Computed values

TaW2N3 in R32
functional: optB88-vdW
volume: 11 Å³/atom

CdS in R3m
functional: PBEsol
volume: 25 Å³/atom
measured: CdS (F-43m): volume = 24.81 Å³/atom (diffraction)

ordered AlP0.5Sb0.5 in R3m
functional: r2SCAN
volume: 25 Å³/atom

Mg2Pb3S5 in R-3m
functional: LDA
volume: 22 Å³/atom

Mg2Cu3S4Te in R3m
functional: PBEsol
volume: 20 Å³/atom

Pd3CuAg2 in P-3m1
functional: EAM (force field)
volume: 15 Å³/atom

BaRu2C2 in I4/mmm
functional: MS1
volume: 16 Å³/atom

A15 V3Au, -1.6% (110) biaxial strain
functional: HSE06
volume: 14 Å³/atom
measured: unstrained V3Au (Pm-3m): volume = 15.57 Å³/atom (diffraction)